| Formula | Space group | Case | measured | Theory | Remark | Result |
|---|---|---|---|---|---|---|
| monoclinic cesium indium antimonide (Cs2InSb) | P21/m, No. 11 | uniaxially strained by +0.5% along [010] | - | HSE06 hybrid DFT | - | longest distance from In to its first shell of neighbours 2.936 Å; mean transverse strain -0.114 % |
| rhombohedral iron tribromide | R-3, No. 148 | external pressure of 2 GPa | - | r²SCAN+rVV10 | - | volume 24.9 Å³ per atom |
| tetragonal Ti2WFe3 intermetallic | P4/mmm, No. 123 | - | - | DFT (PBEsol) | - | elastic constant C13 181.3 GPa; elastic constant C33 349.4 GPa; elastic constant C44 88.89 GPa; largest spin moment on one atom 0.961 μB; Poisson's ratio (Hill average) 0.324; longitudinal speed of sound in a polycrystal 5.809 km/s |
| Ag2CoAu9 | C2/m | - | - | HSE06 hybrid DFT | - | net magnetic moment 0.17 μB per atom |
| trigonal CaPdPO6 | P312, No. 149 | - | - | SevenNet-0 (machine-learned potential) | without LO-TO splitting | highest zone-center phonon frequency 691 cm⁻¹ |
| HfZrTa2NbC5 | Imm2 | - | - | LAK | - | density of states within about 0.2 eV of the Fermi level 0.287 states/eV per atom |
| triclinic BaLaZnNbO6 | P1, No. 1 | - | - | MACE-MPA-0 (machine-learned potential) | - | formation energy -2.83 eV per atom |
| NbNi2Si | Fm-3m | - | - | vdW-DF2 | - | lowest optical phonon at the zone centre (negative if imaginary) 121.1 cm⁻¹; reflectance at 589 nm 49.66 %; refractive index at 589 nm 4.215; extinction coefficient at 589 nm 2.509; refractive index at 193 nm 1.451; extinction coefficient at 193 nm 2.398 |
| manganese aluminium boride MAB phase | - | parallel spins | - | OFR2 | - | net magnetic moment 0.13 μB per atom |
| cubic perovskite BaMoO3 | Pm-3m | - | - | PBEsol+SOC | - | density of states within about 0.2 eV of the Fermi level 0.365 states/eV per atom |
| hexagonal Hf3Zr3GaBi2 intermetallic | P-62m, No. 189 | - | - | DFT-LDA | - | density of states within about 0.2 eV of the Fermi level 0.380 states/eV per atom |
| tetragonal indium molybdenum oxide (In2MoO6) | I-42m, No. 121 | - | - | MACE-MPA-0 (machine-learned potential) | - | elastic constant C44 34.09 GPa; Poisson's ratio (Hill average) 0.346; longitudinal speed of sound in a polycrystal 5.596 km/s; transverse speed of sound in a polycrystal 2.712 km/s; elastic Debye temperature 380.6 K |
| orthorhombic plutonium monosilicide | Pnma, No. 62 | - | volume 21.85 Å³/atom (diffraction) | HISS | - | volume 22.8 Å³ per atom |
| trigonal Fe5Pb intermetallic | P-3m1, No. 164 | - | - | AM05 | doubtful: it includes the strain energy of another functional's geometry | formation energy 0.28 eV per atom |
| trigonal ZrTaSTe3 | P3m1, No. 156 | -3% (0001) biaxial strain | - | HSE06+D3(BJ) | - | theoretical band gap 0.00 eV |
| Ni2AuZn | I4/mmm | - | - | HSE06 hybrid DFT | doubtful: it includes the strain energy of another functional's geometry | formation energy -0.04 eV per atom |